Calculated properties

| Crystal | Space group | System | experiment | Theory | Result |
|---|---|---|---|---|---|
| WMoSe4 | P-6m2 | +1.6% biaxial strain in the (0001) plane, other dimensions held | Mo0.5W0.5Se2 (monolayer, P63/mmc): optical gap 1.57 eV (monolayer, 300 K, photoluminescence) | PBE0@PBE | calculated band gap 1.86 eV |
| Al₅GaN₆ | P31m | - | - | HSE06@PBE | calculated band gap 4.95 eV |
| Al₃Cu₂ | P-3m1 | (0001) plane strained biaxially by +1.6% | - | r²SCAN | lowest zone-center optical phonon frequency (negative if imaginary) 115.3 cm-1 |
| In2GaAlSb4 | R3m | - | - | PET-OMat-S (machine-learned potential) | Voigt–Reuss–Hill shear modulus 21.16 GPa; E_VRH 54.28 GPa; C11 74.28 GPa; C12 28.11 GPa; C13 22.60 GPa; C33 79.25 GPa |